- Ga₃SbAs₂(112̄0) slab [P3m1, #156], 6.3 Å film: PBE+D3(BJ) ionization potential (IP) 4.76 eV
- Mg₆Se₂STe₃ [P6̄2m, #189]: PET-OMAD-S (machine-learned potential) B0 56 GPa
- Ba₂ZrTiO₆ [P4/mmm, #123]: rSCAN (remark: doubtful: it includes the strain energy of another functional's geometry) ΔHf -3.50 eV atom⁻¹
- Sn₈Sb₄BrCl₃ [R3̄m, #166]: MACE-MPA-0 (machine-learned potential) polycrystalline shear modulus in the Voigt-Reuss-Hill approximation 8.84 GPa, VRH-averaged elastic modulus E 24.24 GPa, C11 48.04 GPa, C12 27.46 GPa, C13 24.92 GPa, C33 36.38 GPa
- B1 lithium chloride(0 0 1) slab, 15.4 Å film: LDA ionization potential (IP) 7.47 eV
- ZrMoN₂(112̄0) slab [P6̄m2, #187], 6.0 Å film: r2SCAN near-Fermi-level density of states (DOS, window half-width ≈ 0.2 eV) 0.786 states/eV per atom
- SnCuO₂ [P4mm, #99]: PBE+D3(BJ) lattice parameter a 3.848 Å, lattice constant c 4.129 Å, theoretical density 5.819 g cm⁻³, mean nearest-neighbour (NN) spacing 2.032 Å, average layer spacing d_avg 4.129 Å
- AlInGa₂Zn₂O₈ [C2/m, #12]: PBEsol (remark: doubtful) hole effective mass mh* harmonically averaged over directions 2.367 m₀
- ordered PbTe₀.₅S₀.₅ [C2/m, #12]: PBEsol calculated bandgap 0.41 eV
- Fe₉CoPt₂ [P2/m, #10], Mn(Fe) defect (site 4 of 6), 11.1% Mn: LDA near-Fermi-level density of states (DOS, window half-width ≈ 0.4 eV) 1.059 states/eV per atom, spin polarization near the Fermi level -20.82 %, net spin magnetisation per cell 25.99 μB, max. atomic spin moment ms 2.805 μB
- Li₂TaNbO₆ [R3, #146], Mg(Li) defect (site 2 of 2), 1 in 8: PBE calculated widest DOS gap near the Fermi level EF 3.219 eV, calculated E_LUMO − E_HOMO 0.000 eV
- K₂PdAs₂(1 0 0) slab [Cmcm, #63], 6.6 Å film: PBE mean nearest-neighbour (NN) spacing 2.759 Å, z_max − z_min of the slab's atomic positions 3.939 Å, smallest interatomic separation 2.448 Å
- δ′-Ti2N [I41/amd]: revPBE near-Fermi-level density of states (DOS, window half-width ≈ 0.4 eV) 0.472 states/eV per atom
- TaMoS4 [Pm]: PBE (remark: doubtful) near-Fermi-level density of states (DOS, window half-width ≈ 0.4 eV) 0.411 states/eV per atom
- Ru₂Al₃(0 0 1) slab [I4/mmm, #139], 7.1 Å film: PBEsol E_vac − EF 3.40 eV
- VIr₃ [I4/mmm, #139], neutral antisite vanadium on the Ir sublattice (site 1 of 2), 32-atom cell: PBEsol near-Fermi-level density of states (DOS, window half-width ≈ 0.4 eV) 0.795 states/eV per atom
- La₂GaAlO₆ [I4/m, #87]: LDA (remark: doubtful: it includes the strain energy of another functional's geometry) ΔHf -3.44 eV atom⁻¹
- Nb₄CoP [P4/mcc, #124], V(Nb)[0] defect, 24-atom cell: PBEsol near-Fermi-level density of states (DOS, window half-width ≈ 0.4 eV) 0.916 states/eV per atom
- c-boron nitride, C(N) defect, 1 in 27: PBEsol (remark: doubtful: the moment doesn't fit the electron count, so bands are partly filled on this k-mesh) net spin magnetisation per cell 0.763 μB, max. atomic spin moment ms 0.123 μB
- ordered AlP₀.₅Sb₀.₅ [P4̄m2, #115], Te(Sb) defect, 1 in 8: PBE (remark: doubtful) substitution energy 0.21 eV
- Ni2AgSn [Fm-3m], Cu substituting for Ni, 1 in 16: LDA near-Fermi-level density of states (DOS, window half-width ≈ 0.4 eV) 0.574 states/eV per atom
- Te₅Se [P1, #1]: PBE mixing enthalpy (reference states: Te and Se, both in space group P3121) -1.170 meV atom⁻¹
- lead monoxide [P4/nmm, #129]: MACE-MPA-0 (machine-learned potential) (remark: doubtful: it includes the strain energy of another functional's geometry) ΔHf -1.24 eV atom⁻¹; vs lab value: formation enthalpy = -219.4 kJ/mol, or -1.137 eV/atom (298 K, Kubaschewski thermochemical tables)
- ThCr2Si2-type LaPd₂As₂: LDA lattice parameter a 4.246 Å, lattice constant c 10.29 Å, theoretical density 8.981 g cm⁻³, mean nearest-neighbour (NN) spacing 2.648 Å, smallest interatomic separation 2.491 Å